PBE0 gives a (001)-oriented surface of monoclinic VCa$_{2}$N$_{3}$ (space group C2/c, #15) (11.5 Å film) an ionization potential (IP) of 5.44 eV.
HSE03 gives a freestanding sheet of Sc$_{6}$Se$_{3}$Te$_{2}$S$_{4}$ (remark: doubtful) an ionization potential (IP) of 6.50 eV.
DFT (PBE) gives a (11$\bar{2}$0)-oriented surface of trigonal Bi$_{2}$AlGa (space group P3m1, #156) (11.2 Å film) an ionization potential (IP) of 4.35 eV.
HSE06@PBE predicts that a freestanding sheet of monoclinic MoW$_{2}$S$_{5}$Se (space group Cm, #8) (2 layers) (remark: doubtful) has an ionization potential (IP) of 5.64 eV.
DFT (LDA) gives a (10$\bar{1}$1)-oriented surface of trigonal Cd$_{2}$BaSb$_{2}$ (space group P$\bar{3}$m1, #164) (11.0 Å film) an ionization potential (IP) of 3.80 eV.
In the lab, TiO2 (P42/mnm) shows an ionisation energy of 7.36 eV (single crystal, (001) face, photoelectron spectroscopy). DFT (PBEsol) gives a (001)-oriented surface of TiO$_{2}$(B) (space group C2/m, #12) (19.0 Å film) an ionization potential (IP) of 7.13 eV.
DFT (r2SCAN) gives a sheet of Janus SnSSe (space group P3m1) (4 layers) (remark: doubtful) an ionization potential (IP) of 6.64 eV.
rev-vdW-DF2 predicts that a (11$\bar{2}$0)-oriented surface of trigonal SnGe$_{4}$Si (space group P3m1, #156) (8.3 Å film, hydrogen-capped) has an ionization potential (IP) of 4.68 eV.
DFT (r2SCAN) predicts that a (010)-oriented surface of monoclinic Al$_{4}$PAs$_{3}$ (space group Cm, #8) (9.9 Å film) has an ionization potential (IP) of 5.78 eV.
HSEsol gives a neutral S antisite on the W site in a sheet of WS$_{2}$ (36-atom cell) an ionization potential (IP) of 5.63 eV.
DFT (r2SCAN) predicts that a (010)-oriented surface of H-LaBO$_{3}$ (space group P2$_{1}$/m, #11) (5.1 Å film) has an ionization potential (IP) of 6.81 eV.
rev-vdW-DF2 predicts that a freestanding sheet of hexagonal BAs (space group P6$_{3}$/mmc, #194) (1 layer) has an ionization potential (IP) of 5.06 eV.
HSE06@PBE gives the (010) surface of Al5PAs4 (space group Cm) (8.0 Å film) an ionization potential (IP) of 5.85 eV.
DFT (r2SCAN) predicts that a (11$\bar{2}$0)-oriented surface of rhombohedral GaIn$_{4}$Sb$_{5}$ (space group R3m, #160) (7.0 Å film) has an ionization potential (IP) of 4.81 eV.
DFT (PBE) gives a neutral Co monovacancy in a sheet of CoCl$_{2}$ (36-atom cell) an ionization potential (IP) of 6.57 eV.
DFT (PBE) predicts that a (11$\bar{2}$0)-oriented surface of trigonal AlGaP$_{2}$ (space group P3m1, #156) (5.8 Å film) has an ionization potential (IP) of 5.74 eV.
In the lab, GaSe (P-6m2) shows an ionisation energy of 5.4 eV (ultraviolet photoemission in ultrahigh vacuum). PBE+D3(BJ) predicts that a sheet of β-GaSe (space group P63/mmc) (4 layers) has an ionization potential (IP) of 5.22 eV.
DFT (LDA) predicts that a freestanding sheet of trigonal GaInS$_{2}$ (space group P3m1, #156) (4 layers) (remark: doubtful) has an ionization potential (IP) of 6.39 eV.
When MoS2 (2H monolayer, P63/mmc) is measured, the ionisation energy is 6.02 eV (monolayer, UPS). PBE+D3(BJ) predicts that a sheet of 3R-MoS2 (space group R3m) (5 layers) (remark: doubtful) has an ionization potential (IP) of 5.00 eV.
Experimentally, the (110) surface of CdTe (F-43m) has an ionisation energy of 5.8 eV ((110) face). DFT (PBE) predicts that the (110) surface of zinc-blende CdTe (space group F-43m) (4.7 Å film) has an ionization potential (IP) of 5.41 eV.
DFT (PBEsol) gives a freestanding sheet of Zr$_{2}$HfSeS$_{5}$ an ionization potential (IP) of 6.18 eV.
DFT (PBE) gives the (11-20) surface of CuPt-ordered AlGaAs2 (space group R3m) (10.0 Å film) an ionization potential (IP) of 5.12 eV.
MS2 predicts that the (010) surface of CsRbSiBrI5 (space group Imm2) (4.0 Å film) has an ionization potential (IP) of 5.71 eV.
DFT (PBE) gives the (001) surface of RbBSe3 (space group P21/c) (5.9 Å film) an ionization potential (IP) of 4.37 eV.
DFT (PBE) gives a (010)-oriented surface of monoclinic Y$_{3}$LaO$_{6}$ (space group Cm, #8) (3.7 Å film) an ionization potential (IP) of 4.59 eV.
PW91 gives the (100) surface of orthorhombic MgGeN2 (space group Pna21) (13.8 Å film) an ionization potential (IP) of 4.63 eV.
HSE06@PBE predicts that the (11-20) surface of MgZnO2 (space group R3m) (4.9 Å film) has an ionization potential (IP) of 6.92 eV.
DFT (PBEsol) predicts that a freestanding sheet of Sb$_{2}$Se$_{2}$S (remark: doubtful) has an ionization potential (IP) of 5.60 eV.
PBE+D3(BJ) gives a freestanding sheet of orthorhombic Sb$_{4}$Se$_{3}$S$_{3}$ (space group Pmn2$_{1}$, #31) (2 layers) an ionization potential (IP) of 5.18 eV.
DFT (PBE) gives a (11$\bar{2}$0)-oriented surface of trigonal In$_{3}$PAs$_{2}$ (space group P3m1, #156) (4.3 Å film) an ionization potential (IP) of 5.10 eV.
PBE0@PBE predicts that a (100)-oriented surface of monoclinic GeSiN$_{2}$O (space group P2$_{1}$, #4) (19.2 Å film) has an ionization potential (IP) of 8.17 eV.
PBE+D4 predicts that the (11-20) surface of Al2PAs (space group R3m) (9.9 Å film) has an ionization potential (IP) of 5.46 eV.